Computed values

PET-MAD-S 1.6 (machine-learned potential) run on IrRuSnZn (P4mm) finished: elastic constant C44 = 90.98 GPa, Poisson's ratio (Hill average) = 0.301, longitudinal speed of sound in a polycrystal = 4.828 km/s, transverse speed of sound in a polycrystal = 2.575 km/s, elastic Debye temperature = 347.5 K
HSE06@PBE run on ordered Mg3As0.5P1.5 (R-3m) finished: theoretical band gap = 1.23 eV
DFT-PBEsol run on aluminum niobate (Pbcn) finished: formation energy = -2.88 eV/atom
PBE+D3(BJ) run on BaSnF4 (P4/nmm), sheet, 2 layers finished: ionization energy = 5.56 eV
DFT-PBEsol run on MnSe3Th (Cmcm), P at the Se position (5-fold site), with 8.33% phosphorus (remark: not the ground state) finished: lattice constant a = 3.976 Å, lattice constant b = 11.90 Å, lattice constant c = 9.236 Å, mean distance from the doped site to its 5 nearest neighbours = 2.736 Å, change in volume per atom = -3.820 %
HSE03 run on SrCaF4 (P4/mmm) finished: theoretical band gap = 8.83 eV
DFT-PBEsol run on Cd3Ta (P4/mmm), biaxially strained by +0.5% in the (001) plane finished: density of states within about 0.4 eV of the Fermi level = 0.385 states/eV per atom
DFT-PBE run on K3SO2 (P3) finished: formation energy = -1.05 eV/atom
PBE+D3 run on indium nitride, Ge at the N position, 1/18 substitution (remark: doubtful) finished: net spin moment of the cell = 0.905 μB
DFT-HSE06 run on Al2NP (11-20) (P3m1), film 5.2 angstroms in thickness finished: ionization energy = 5.86 eV
DFT-r2SCAN run on AsCuNa (P63/mmc) (remark: doubtful) finished: density of states within about 0.4 eV of the Fermi level = 0.466 states/eV per atom
PBE+D3(BJ) run on β-InSe (P63/mmc) finished: volume = 29.5 Å³/atom
HSE06@PBE run on thortveitite-type cadmium pyroarsenate (C2/m) finished: theoretical widest gap near the Fermi level = 3.216 eV, theoretical gap between filled and empty levels = 3.216 eV
DFT-PBEsol run on trigonal dititanium carbide (11-20) (R-3m), film 6.1 angstroms in thickness finished: work function = 3.17 eV
DFT-PBEsol run on Ge2Sn (P3m1), neutral Ge-on-Sn antisite (site 2 of 2), in the germanium-rich limit, using a cell of 24 atoms (remark: doubtful: it includes the strain energy of another functional's geometry) finished: formation energy = 0.22 eV
DFT-PBEsol run on orthorhombic nickel germanide finished: lattice constant a = 5.321 Å, lattice constant b = 3.433 Å, lattice constant c = 5.739 Å, density = 8.321 g/cm³, mean distance to the nearest neighbour = 2.322 Å, shortest distance between two atoms = 2.322 Å; vs experiment: a = 5.381, b = 3.428, c = 5.811 Å (on the paper's own axes)
DFT (LDA) run on NbO8Sc2Ta (Immm) finished: volume = 11.5 Å³/atom
WC run on B2FeW2 (1 0 0) (Immm), film 11.1 angstroms in thickness (remark: doubtful) finished: theoretical band gap = 0.00 eV
TPSS run on Ge3Mo2Si5W2 (Pm) finished: density of states within about 0.4 eV of the Fermi level = 0.157 states/eV per atom
HSE06@PBE run on α-Ga2O3 (R-3c), (0001) surface, 9.0 Å film finished: ionization energy = 8.23 eV
DFT-PBEsol run on Ge2O8SiSn (C2), Ga at the Ge position, 1/4 substitution finished: substitution energy = 2.18 eV
PET-OMat-S (machine-learned potential) run on As2EuIn2 (P63/mmc), neutral In self-interstitial, 30-atom supercell, referenced to the pure elements finished: formation energy = 1.63 eV
PBE+D3 run on CGeSi2 (R3m), neutral C-on-Ge antisite, supercell of 28 atoms finished: density of states within about 0.4 eV of the Fermi level = 0.218 states/eV per atom
DFT-PBEsol run on matlockite (PbFCl) (P4/nmm), (100) surface, 4.1 Å film finished: mean distance to the nearest neighbour = 2.464 Å, distance between the film's outermost nuclei = 2.506 Å, shortest distance between two atoms = 2.290 Å